Simulation summary

Formula & Symmetry & Case & Method & Remark & V/N [Å³ per atom] & observed \\
\hline
cubic tellurium hexafluoride (TeF$_{6}$) & Im$\bar{3}$m & at 8 GPa & r2SCAN+D3(BJ) & - & 14.0 & - \\
monoclinic LuWO$_{4}$ & P2/c & - & HSE06 & - & 11.9 & - \\
trigonal strontium arsenide (Sr$_{3}$As$_{2}$) & P$\bar{3}$m1 & - & r2SCAN0 & doubtful: it relaxed to a cell whose proportions differ from the given one's by over 8% & 33.5 & - \\
tetragonal Zr$_{4}$PdAg & I422 & - & r2SCAN+SOC & - & 20.7 & - \\
tetragonal RhCu$_{2}$In & I$\bar{4}$m2 & - & HISS & - & 14.3 & - \\
hexagonal NbPtGe & P6$_{3}$mc & - & SOGGA & - & 15.7 & - \\
cubic Cs$_{2}$SCl$_{6}$ & Fm$\bar{3}$m & - & r2SCAN & - & 30.2 & - \\
AlSc2In & Cmcm & - & r2SCAN & - & 20.8 & - \\
TaB & Cmcm & +0.8% biaxial strain in the (001) plane & PBEsol & - & 11.2 & unstrained TaB (Cmcm): volume = 11.21 Å³/atom (diffraction) \\
GaBP2 & P3m1 & -1% uniaxial strain along [1-100] & PET-OMAD-S (machine-learned potential) & - & 15.4 & - \\
In2NAs & P3m1 & -3% biaxial strain in the (10-10) plane & r2SCAN & - & 20.9 & - \\
monoclinic Li$_{4}$Zn$_{4}$As$_{3}$P & Cm & - & HSE06 & - & 16.4 & - \\